Within PET-OMat-S (machine-learned potential), Ta10Ge3Si3 (Fmm2) ([100] axis strained uniaxially by +1%) is found to have an average volume per atom of 16.5 A^3/atom.
Within DFT (PBEsol), GaSb2P2As (P3m1) is found to have an average volume per atom of 27.4 A^3/atom.
Within MACE-MPA-0 (machine-learned potential), LaRhGe3 (I4mm) (-1.5% (110) biaxial strain) is found to have an average volume per atom of 20.0 A^3/atom.
Within PBEsol+D3(BJ), Ca2SrP2O8 (R-3m) ([0001] axis strained uniaxially by +2.4%) is found to have an average volume per atom of 11.5 A^3/atom.
Within DFT (PBE), SnSiO4 (P321) is found to have an average volume per atom of 20.1 A^3/atom.
Within RPBE, HfTiN2 (P4/mmm) is found to have an average volume per atom of 11.0 A^3/atom.
WS3 (P4/nmm) (at 2 GPa) was studied in GFN1-xTB (tight binding) (remark: doubtful: it relaxed to a cell whose proportions differ from the given one's by over 8%), where its average volume per atom equals 25.7 A^3/atom.
Within DFT (PBEsol), La2ScAlO6 (P4/mcc) is found to have an average volume per atom of 11.9 A^3/atom.
TaMoN2 (P-6) ([11-20] axis strained uniaxially by +3%) was studied in DFT (PBE), where its average volume per atom equals 11.4 A^3/atom.
Within DFT (PBEsol), L12 TaCo3 (Pm-3m) (+3% biaxial strain in the (111) plane) is found to have an average volume per atom of 12.0 A^3/atom. Measurements on unstrained TaCo3 (Pm-3m) find a volume of 12.36 Å³/atom (diffraction).
ScV2N2Br (P-6m2) was studied in r²SCAN+rVV10, where its average volume per atom equals 13.0 A^3/atom.
Within GFN1-xTB (tight binding), RuCo3Si8 (Cmmm) (-0.75% (001) biaxial strain) is found to have an average volume per atom of 14.3 A^3/atom.